Pt1 Ti1 [Pm3̄m, cubic], using the NiTi cell parameters; EAM (force field); elastic stiffness c11: 242.9 GPa; elastic stiffness c12: 292.9 GPa; elastic stiffness c44: 104.4 GPa
Hf1 Mg4 O8 Si1 [F4̄3m, cubic]; MACE-MPA-0 (machine-learned potential); bulk modulus: 149 GPa
2H-carborundum [P6₃mc, hexagonal], (0001) in-plane biaxial strain of +1%; GW (G0W0@PBE); computed band-gap energy: 3.3 eV [measured: unstrained SiC (2H, P63mc): band gap 3.2 eV]
WSi3C4 [P3m1]; PBE; atomic volume: 11 A^3/atom
C2 Si1 Sn1 [P6₃mc, hexagonal], uniaxial strain ∥ [0001]: -0.5%; PBE; cell parameter a: 3.344 Å; unit-cell edge length c: 10.99 Å; crystal density: 5.330 g/cm^3; mean nearest-neighbour (NN) spacing: 1.963 Å; minimum first-shell coordination distance d_min of C: 1.863 Å; maximum first-shell C–neighbour separation r_max: 2.208 Å
zirconium(I) bromide (ZrBr) [R3̄m, rhombohedral]; PBE+D2 (remark: doubtful); density of electronic states g(E) within roughly 0.2 eV on either side of the Fermi level: 0.199 states/eV per atom
Mg4ZnO5 [I4/mmm]; PBEsol; mh* (harmonic average over directions): 0.845 m₀
HfZrTi2O8 [P422], -4.5% uniaxial strain along [110], other dimensions held; PBEsol (remark: doubtful); mh* (harmonic average over directions): 1.866 m₀
Ge2 Nb1 Si2 Ti1 [C2, monoclinic]; PBE; atomic volume: 15 A^3/atom
tantalum mononitride (TaN) [P6₃mc, hexagonal]; rSCAN (remark: doubtful); mean Fermi velocity ⟨vF⟩: 2.876 10⁵ m/s
Nb1 O10 Ta3 [Pmm2, orthorhombic]; SCAN; electron effective mass m*: 0.59 m₀
In1 La2 Ru6 Si3 [Pmm2, orthorhombic], uniaxial strain ∥ [001]: -3%; MACE-MPA-0 (machine-learned potential) (remark: doubtful: it relaxed to a cell whose proportions differ from the given one's by over 8%); atomic volume: 18 A^3/atom
CeOSe [F-43m], on the lattice of CeOS; LDA; elastic stiffness c11: 216.0 GPa; elastic stiffness c12: 120.9 GPa; elastic stiffness c44: -166.1 GPa
Bi2 Ge1 Te4, 2D form; vdW-DF-C09; electron affinity: 4.2 eV
Cu1 In1 P4 Sn2 [I4̄, tetragonal]; PBE (remark: without LO-TO splitting); maximum zone-center phonon frequency (no LO-TO splitting): 328 1/cm
Re1 Se4 W1 [P6̄m2, hexagonal]; PBE+D3(BJ); formation energy: -0.3 eV per atom
hexagonal cadmium(II) selenide; PBEsol; computed band-gap energy: 0.5 eV [measured: band gap 1.73 eV (wurtzite, at Γ)]
Mo1 N6 Ta2 W3 [Amm2, orthorhombic], uniaxial strain ∥ [010]: +1.5%; PBE; maximum first-shell N–neighbour separation r_max: 2.237 Å; average transverse strain: -0.330 %
silicon dioxide (SiO₂) [P6₂22, hexagonal]; rev-vdW-DF2; electron effective mass m*: 0.53 m₀ [measured: SiO2 (amorphous): electron mass 0.5 m_e (film, tunnelling effective mass, thermally grown thin oxide, Fowler-Nordheim tunnelling)]
Al3 P8 V3 [R3, rhombohedral]; PET-OMat-S (machine-learned potential); Voigt–Reuss–Hill shear modulus: 12.41 GPa; Hill-averaged Young's modulus: 34.65 GPa; elastic stiffness c11: 75.11 GPa; elastic stiffness c12: 47.93 GPa; elastic stiffness c13: 49.27 GPa; elastic stiffness c33: 60.63 GPa
Ge9 Si1 [R3m, rhombohedral]; PET-OMAD-S (machine-learned potential); atomic volume: 22 A^3/atom
Cu2 In1 O4 Sc1 [P3̄m1, trigonal], (0001) in-plane biaxial strain of -3%; r2SCAN (remark: doubtful); strain energy: 18.20 meV per atom
Hg1 S2 Zn1 [P3m1, trigonal]; PBE; crystal density: 5.850 g/cm^3; mean nearest-neighbour (NN) spacing: 2.419 Å; cell parameter a: 4.021 Å; unit-cell edge length c: 6.690 Å; Hg-site bond length averaged over the 4 nearest neighbours: 2.560 Å
Cl8 Ta1 Y1 [P2, monoclinic]; PW91; computed band-gap energy: 2.0 eV
BiSbTe3 [Pnma]; PBE; electron effective mass m*: 0.22 m₀
As2 Co4 Hf1 [Pmn2₁, orthorhombic]; PBE; net spin moment: 0.0 μB per atom
Al2 Ga1 N5 Sc2 [R3m, rhombohedral]; PBEsol; electron effective mass m*: 1.30 m₀
N5 Ti2 V1 Zr2 [R3̄m, rhombohedral], (0001) in-plane biaxial strain of -0.8%; SevenNet-0 (machine-learned potential); strain energy: 1.227 meV per atom; half-trace of the in-plane stress tensor (compression negative): -2.326 GPa
As2 Ga3 P1 [P3m1, trigonal]; PBE; cell parameter a: 4.008 Å; unit-cell edge length c: 9.821 Å; crystal density: 4.741 g/cm^3; mean nearest-neighbour (NN) spacing: 2.435 Å
trimagnesium diantimonide (Mg₃Sb₂) [P3̄m1, trigonal], (0001) in-plane biaxial strain of -2.25%; MACE-MPA-0+D3(BJ) (machine-learned potential); atomic volume: 25 A^3/atom [measured: unstrained Mg3Sb2 (P-3m1): volume 26.18 Å³/atom (diffraction)]
beta-HgS [F-43m]; r2SCAN; Voigt–Reuss–Hill shear modulus: 13.93 GPa; Hill-averaged Young's modulus: 38.69 GPa; elastic stiffness c11: 67.10 GPa; elastic stiffness c12: 53.04 GPa; elastic stiffness c44: 21.97 GPa; νH: 0.388 [measured: C11 81.3 GPa (β, 300 K), C12 62.2 GPa (cubic), C44 26.4 GPa (β, 300 K)]
Co2 Cr15 Tm2 [R3̄m, rhombohedral]; PBE; atomic volume: 13 A^3/atom